Calculated properties

C4H8I4Sn (P-421c), +1.5% biaxial strain in the (110) plane, other dimensions held
functional: DD-r2SCANH
theoretical Eg^dir: 5.679 eV

gamma-gallium selenide (R3m), +1.6% uniaxial strain along [1-100]
functional: PBEsol+D3
theoretical Eg^dir: 0.786 eV
experiment: unstrained GaSe (R3m): band gap 2.01 eV (295 K, photoluminescence peak)

BiNbO4 (bismuth niobate) (I41/a)
functional: HSE06
theoretical Eg^dir: 4.372 eV
directional harmonic mean hole mass ⟨1/mh*⟩⁻¹: 1.172 m0
experiment: BiNbO4 (P-1): optical gap 3.36 eV (at an unstated temperature, by diffuse reflectance, on a polycrystal)

CsLiTeBr4Cl2 (C2), at 8 GPa
functional: GW (G0W0 from r2SCAN)
theoretical Eg^dir: 3.614 eV

Pb4SnSTe4 (I4/mmm), -0.8% uniaxial strain along [001]
functional: HSE06
theoretical Eg^dir: 0.646 eV

AsOFCl2 (P21/c)
functional: LDA
theoretical Eg^dir: 3.115 eV

Pb2Sn2MgCdSe6 (C2)
functional: HSE06
theoretical Eg^dir: 0.918 eV

Ga4BSbAs4 (Imm2)
functional: GW (G0W0 from HSE06)
theoretical Eg^dir: 0.867 eV

SnSi4Ge5 (Imm2)
functional: r²SCAN
theoretical Eg^dir: 0.477 eV

K2Sn4SeS7 (P1), +2% biaxial strain in the (010) plane
functional: HSE06
theoretical Eg^dir: 2.850 eV

strontium tantalum hydride SrTaH7 (P21/m)
functional: HSEsol
theoretical Eg^dir: 2.507 eV

Tl2SCl4Br2 (I4/mmm), on the lattice of Cs2SCl4Br2
functional: DD-RSH-CAM
theoretical Eg^dir: 3.897 eV

ZrSn2SSe5 (P3m1)
functional: rev-vdW-DF2
theoretical Eg^dir: 0.762 eV

zinc-blende magnesium selenide (F-43m), +2.25% shear strain between [001] and [110]
functional: PBEsol+D3(BJ)
theoretical Eg^dir: 2.584 eV
experiment: unstrained MgSe (zinc blende, F-43m): band gap 4.05 eV (300 K)

tin hafnium fluoride Sn2HfF8 (C2/m), -1.5% biaxial strain in the (001) plane
functional: GW (G0W0 from HSE06)
theoretical Eg^dir: 6.898 eV

SiO2 (silica) (P1)
functional: HSE06
theoretical Eg^dir: 7.500 eV
experiment: SiO2 (P42/mnm): optical gap 8.75 eV (single crystal, 290 K, optical absorption threshold)

CBrN (Pmmn), on the lattice of CClN
functional: rVV10
theoretical Eg^dir: 4.513 eV

indium gallium phosphide In2Ga5P7 (R3m)
functional: HSE06
theoretical Eg^dir: 1.771 eV

Mg2ScVO6 (R3)
functional: HSE06
theoretical Eg^dir: 3.904 eV

AlOBr (aluminum oxybromide) (Pmmn)
functional: GW (G0W0 from PBEsol)
theoretical Eg^dir: 6.992 eV

C16H20Te2 (P-1)
functional: HSE06+D3(BJ)
theoretical Eg^dir: 2.912 eV
directional harmonic mean hole mass ⟨1/mh*⟩⁻¹: 2.649 m0
arithmetic mean of the Voigt and Reuss shear moduli: 3.82 GPa
Hill-averaged Young's modulus: 10.26 GPa
Voigt-Reuss-Hill Poisson ratio ν_VRH: 0.341

strontium zinc oxide SrZn7O8 (P3m1), on the lattice of CaZn7O8
functional: HSE06
theoretical Eg^dir: 2.708 eV

indium aluminum nitride In2AlN3 (P3m1), +1.5% uniaxial strain along [0001]
functional: HSE06@PBE
theoretical Eg^dir: 1.198 eV

Ga4TeSe3 (Cm), +2.4% uniaxial strain along [010]
functional: PBEsol0
theoretical Eg^dir: 1.895 eV